DFT results

When NbAs2 (monoclinic, C2/m) is measured, the density is 7.41 g/cm³. According to PBE+D3(BJ), NbAs2 (I4/mmm) has a ρ of 8.293 g/cm3, a nearest-neighbor distance averaged over all atoms of 2.750 angstrom, a lattice constant a of 3.391 angstrom, a length of lattice vector c of 8.454 angstrom and an average distance from the Nb site to its 8 nearest neighbors of 2.763 angstrom. At the GGA-PBE level, InAl$_3$N$_3$As (No. 156) (at the lattice parameters of InGa$_3$N$_3$As) shows a calculated energy band gap of 0.00 eV. At the RPBE+SOC level, rock-salt ScN (Fm-3m) shows a Hill shear modulus of 147.9 GPa, an isotropic Young's modulus in the Voigt–Reuss–Hill (VRH) scheme of 351.5 GPa, an elastic modulus C$_{11}$ of 357.4 GPa, an elastic modulus C$_{12}$ of 102.9 GPa, an elastic modulus C$_{44}$ of 163.6 GPa and a ν$_H$ of 0.188. At the GGA-PBEsol level, In$_3$Ga$_2$AlSb$_6$ (No. 156) (P3m1 configuration, 12% heteroatomic pairs) shows a V/N of 31.7 A^3/atom. At the GW (G0W0 from PBE) level, Sn2Zn2S3Se (P3m1) shows a calculated energy band gap of 1.25 eV. Experimentally, Te (P3121) at ambient pressure has a band gap of 0.33 eV. At the PBE+D3 level, trigonal Te (P3121) (at 4 GPa) shows a calculated energy band gap of 0.00 eV. At the GGA-PBE level, VTiC$_2$ (No. 123) shows a ρ of 5.318 g/cm3, a nearest-neighbor distance averaged over all atoms of 2.116 angstrom, a lattice constant a of 3.010 angstrom, a length of lattice vector c of 4.232 angstrom and an average distance from the Ti site to its 6 nearest neighbors of 2.124 angstrom. At the r²SCAN level, Cd3SSe2 (Cm) (-0.5% uniaxial strain along [001]) shows a lattice constant a of 22.29 angstrom, a unit-cell parameter b of 4.290 angstrom, a length of lattice vector c of 6.949 angstrom, a ρ of 5.271 g/cm3, a nearest-neighbor distance averaged over all atoms of 2.593 angstrom and a shortest Se nearest-neighbour distance of 2.636 angstrom. According to revTPSS, GeSi2N4 (R3m) has a calculated energy band gap of 2.56 eV. According to LDA, AlB$_3$N$_2$P$_2$ (No. 156) has a DOS near E$_F$ (about ±0.2 eV) of 0.165 states/eV per atom. According to HSE06@PBE, Ca$_3$SnBr$_8$ (No. 156) has a calculated energy band gap of 3.08 eV. According to r²SCAN+D3(BJ), MoSeS (No. 164) (uniaxial [11-20] strain of -0.5%) has a strain energy per atom of 0.340 meV atom⁻¹ and a σ (uniaxial, tension positive) of -1.000 GPa. At the GGA-PBE level, NbW3CN3 (Cm) shows a calculated energy band gap of 0.00 eV. At the LDA level, MgHgCl4 (P-4m2) (at 2 GPa) shows a V/N of 21.5 A^3/atom. At the GGA-PBE level, Ga$_5$AlN$_6$ (No. 8) (uniaxial [010] strain of -3.6%) shows a lattice constant a of 11.88 angstrom, a unit-cell parameter b of 3.088 angstrom, a length of lattice vector c of 7.673 angstrom, a ρ of 5.610 g/cm3, a nearest-neighbor distance averaged over all atoms of 1.931 angstrom and a shortest N nearest-neighbour distance of 1.899 angstrom. According to r²SCAN, Sn$_3$SeTe$_2$ (No. 12) has a V/N of 30.6 A^3/atom.